First-principles data

HISS predicts that cadmium selenide (#36) has a calculated energy gap of 2.0 eV. Experiment gives CdSe (phase not stated) a band gap of 1.7 eV (bulk macrocrystals).

GW (G0W0@r²SCAN) gives gallium aluminum antimonide (Ga2AlSb3) (#119) a calculated energy gap of 1.3 eV.

LDA gives rubidium indium iodide (Rb3InI4) (#65) a calculated energy gap of 2.8 eV.

r²SCAN0 gives C2INO (#2) (at 2 GPa) a calculated energy gap of 3.7 eV.

vdW-DF-cx gives TiCu2Ge (P4/mmm) a calculated energy gap of 0.0 eV.

B3PW91 gives MgHg3SeTe3 (#160) a calculated energy gap of 1.0 eV.

HSE06 predicts that BaCaAg2Te2F2 (#99) has a calculated energy gap of 2.2 eV.

HISS predicts that HfMoSe2Te2 (P-3m1) (on the lattice of HfZrSe2Te2) has a calculated energy gap of 0.4 eV.

HSE12 gives Rb2MnF4 (I4/mmm) (remark: not the ground state) a calculated energy gap of 4.7 eV.

M06 predicts that In2Ga2S5Se (#5) has a calculated energy gap of 1.4 eV.

PBEsol predicts that In5P3AsSb (#8) has a calculated energy gap of 0.0 eV.

r2SCAN gives ordered Ge0.75Si0.25O2 (#71) a calculated energy gap of 3.2 eV.

HISS gives silicon arsenide (#107) a calculated energy gap of 0.0 eV. Experiment gives SiAs (C2/m) a band gap of 1.45 eV (powder, diffuse reflectance).

r²SCANh predicts that dolomite-type BaB2TiO6 (#148) has a calculated energy gap of 3.9 eV.

DD-r²SCANH predicts that w-boron nitride (-4.5% uniaxial strain along [11-20], other dimensions held) has a calculated energy gap of 6.9 eV. Experiment gives unstrained BN (hexagonal, P63/mmc) a band gap of 6.4 eV (approximate).

HSE06 gives Ga5As2Sb3 (I-4m2) a calculated energy gap of 0.8 eV.